Q: What does B3LYP give for a Ti-for-Y substitution (TiY) (site 2 of 2) in ScY$_{2}$La$_{3}$O$_{9}$ (space group #8) (1 out of 4)?
A: The calculated largest energy gap near the Fermi level is 2.863 eV, the net spin magnetic moment per cell is 1 μB and the largest single-site spin moment (m$_{max}$) is 0.662 μB.

Task: estimate the r²SCAN+rVV10 result for a Pb-for-Sc substitution (PbSc) in thortveitite-type scandium digermanate (space group #12) (25% Pb doping).
Answer: calculated largest energy gap near the Fermi level 2.752 eV and calculated HOMO-LUMO gap 0.000 eV

Task: estimate the DD-RSH-CAM result for a neutral vacant Mg site (VMg) in HgCdMg$_{2}$Te$_{4}$ (space group #38) (32 atoms/cell) (remark: doubtful: a hybrid seldom loses a moment, so this one has probably kept a false state from its start).
Answer: calculated largest energy gap near the Fermi level 1.400 eV, calculated HOMO-LUMO gap 0.000 eV, net spin magnetic moment per cell 0.000 μB and largest single-site spin moment (m$_{max}$) 0.000 μB

Task: estimate the r²SCAN-L result for a Sb-for-P substitution (Sb$_\text{P}$) in VCsP$_{2}$S$_{7}$ (space group #5) (1 out of 6) (remark: doubtful).
Answer: calculated largest energy gap near the Fermi level 0.354 eV

Q: What does hybrid DFT (HSE06) give for RbFeSe2 (space group C2/c)?
A: The calculated largest energy gap near the Fermi level is 2.113 eV, the calculated HOMO-LUMO gap is 2.113 eV and the largest single-site spin moment (m$_{max}$) is 3.695 μB.
When it is measured, the ordered moment is 2.66 μB (for Fe, moment perpendicular to chain).

Q: What does hybrid DFT (HSE06) give for Fe substituting for Ni in NiSe2O5 (space group C2/c) (1 in 4) (remark: doubtful)?
A: The calculated largest energy gap near the Fermi level is 3.005 eV.

Task: estimate the TASK result for a neutral Se vacancy in a sheet of VSe2H (48-atom cell).
Answer: calculated largest energy gap near the Fermi level 0.705 eV and calculated HOMO-LUMO gap 0.705 eV

Q: What does hybrid DFT (HSE06) give for triclinic strontium magnesium molybdenum oxide?
A: The calculated largest energy gap near the Fermi level is 3.648 eV and the calculated HOMO-LUMO gap is 3.648 eV.
As measured, it has an optical gap of 2.7 eV (at room temperature, from the onset of optical absorption).

Q: What does hybrid DFT (HSE06) give for a neutral Na vacancy in Na3Ca3AlSb4 (space group P63mc) (44-atom cell)?
A: The calculated largest energy gap near the Fermi level is 0.886 eV and the calculated HOMO-LUMO gap is 0.000 eV.

Q: What does HSE06+D3(BJ) give for a Br-for-O substitution (BrO) (site 4 of 4) in C$_{2}$HO$_{2}$ (space group #11) (1 out of 16)?
A: The calculated largest energy gap near the Fermi level is 2.185 eV, the calculated HOMO-LUMO gap is 1.908 eV, the net spin magnetic moment per cell is 1 μB and the largest single-site spin moment (m$_{max}$) is 0.293 μB.

Task: estimate the hybrid DFT (HSE06) result for a Pb-for-Ge substitution (PbGe) (site 2 of 3) in ordered Sn$_{0.125}$Ge$_{0.75}$Si$_{0.125}$ (space group #82) (1 out of 24).
Answer: calculated largest energy gap near the Fermi level 0.469 eV and calculated HOMO-LUMO gap 0.469 eV

Task: estimate the HISS result for Ga$_{2}$InB$_{2}$P$_{5}$ (space group #160).
Answer: calculated largest energy gap near the Fermi level 1.029 eV and calculated HOMO-LUMO gap 1.029 eV

Q: What does r²SCANh give for a neutral vacant Mn site (VMn) (4-fold site) in Mn$_{3}$Cr$_{3}$O$_{8}$ (space group #12) (28 atoms/cell) (remark: not the ground state)?
A: The calculated largest energy gap near the Fermi level is 1.335 eV, the calculated HOMO-LUMO gap is 1.335 eV, the net spin magnetic moment per cell is 39 μB and the largest single-site spin moment (m$_{max}$) is 4.244 μB.

Task: estimate the DD-r²SCANH result for a neutral vacant Na site (VNa) in Na$_{2}$RbCsS$_{2}$ (space group #99) (48 atoms/cell) (remark: doubtful: the k-mesh, or the interpolation on it, may be too coarse).
Answer: calculated largest energy gap near the Fermi level 3.479 eV

Task: estimate the AK13 result for a neutral vacant Ga site (VGa) in AlGa$_{2}$BN$_{4}$ (space group #111) (32 atoms/cell).
Answer: calculated largest energy gap near the Fermi level 2.315 eV

Task: estimate the DFT (r2SCAN) result for a Pb-for-Al substitution (PbAl) (site 6 of 7) in Al$_{7}$InP$_{2}$As$_{6}$ (space group #6) (1 out of 14).
Answer: calculated largest energy gap near the Fermi level 0.525 eV and calculated HOMO-LUMO gap 0.000 eV

Task: estimate the DFT-PBEsol result for Zn substituting for Mg in Mg2CuAlSe4 (space group I-42m) (1 in 8).
Answer: calculated largest energy gap near the Fermi level 1.307 eV and calculated HOMO-LUMO gap 1.307 eV

Task: estimate the hybrid DFT (HSE06) result for Bi$_{2}$SrO$_{6}$ (space group #162) (remark: doubtful).
Answer: calculated largest energy gap near the Fermi level 2.725 eV
As measured, Bi2SrO6 (P-31m) has a band gap of 1.93 eV (PbSb2O6 type).

Task: estimate the hybrid DFT (HSE06) result for a neutral Mg interstitial in MgCd4HgTe6 (space group Cm) (36-atom cell).
Answer: calculated largest energy gap near the Fermi level 0.977 eV and calculated HOMO-LUMO gap 0.977 eV

Task: estimate the r²SCAN+rVV10 result for CaV2O5 (space group Pmmn) (remark: not the ground state).
Answer: calculated largest energy gap near the Fermi level 1.341 eV and calculated HOMO-LUMO gap 0.946 eV

Task: estimate the DD-r²SCANH result for SrPb2Te3 (space group C2/m).
Answer: calculated largest energy gap near the Fermi level 1.940 eV and calculated HOMO-LUMO gap 1.940 eV

Task: estimate the r²SCAN+rVV10 result for Y$_{2}$SrF$_{8}$ (space group #123).
Answer: calculated largest energy gap near the Fermi level 7.472 eV and calculated HOMO-LUMO gap 7.472 eV

Q: What does PBE0 give for stannite CCdTS (space group #121) (remark: doubtful)?
A: The calculated largest energy gap near the Fermi level is 1.703 eV.
In experiments on it, the optical gap is 1.37 eV.

Q: What does DFT (r2SCAN) give for InGaAl2Sb4 (space group Amm2)?
A: The calculated largest energy gap near the Fermi level is 0.747 eV and the calculated HOMO-LUMO gap is 0.747 eV.